Computed values

HSE06 run on delta-AuSn finished: heat of formation = -0.14 eV per atom; vs expt.: formation enthalpy = -0.158 eV per atom (at 273 K, by metal solution calorimetry)
r²SCAN run on Cu7Fe (space group #225) finished: heat of formation = 0.12 eV per atom
vdW-DF3-opt2 run on VTi3SiC2 (space group #63) finished: heat of formation = -0.82 eV per atom
OFR2 run on AlFe3Ta2 (space group #123) (remark: doubtful: it includes the strain energy of another functional's geometry) finished: heat of formation = -0.27 eV per atom
r²SCAN run on BiBa2AsO6 (space group #225) finished: heat of formation = -2.17 eV per atom
r²SCAN run on ordered Cd0.8Hg0.2Se (space group #139) finished: heat of formation = -0.53 eV per atom
r²SCAN run on manganese orthotellurate (Mn3TeO6) (space group #148) finished: heat of formation = -1.75 eV per atom
PBEsol run on MoTaHf2Ge2 (space group #26) finished: heat of formation = -0.66 eV per atom
HSE06 run on calcium hexafluorotitanate (CaTiF6) (space group #166) finished: heat of formation = -3.70 eV per atom
r²SCAN run on GaAl4P4Bi (space group #160) finished: heat of formation = -0.47 eV per atom
PBEsol run on Sn4CSi3 (space group #38) finished: heat of formation = 0.39 eV per atom
SCAN+rVV10 run on Fe3Ni2 (space group P4/mmm) (remark: doubtful: it includes the strain energy of another functional's geometry) finished: heat of formation = -0.10 eV per atom
HSE06 run on LiZn5Ga4 (space group R-3m) (remark: doubtful: it includes the strain energy of another functional's geometry) finished: heat of formation = 0.03 eV per atom
SevenNet-l3i5 (machine-learned potential) run on GeSc2HfO6 (space group P-6m2) finished: heat of formation = -2.73 eV per atom
r²SCAN run on Li3Mg4Ge (space group #166) finished: heat of formation = -0.11 eV per atom
r²SCAN run on HfZr5C3N3 (space group Cm) finished: heat of formation = -1.41 eV per atom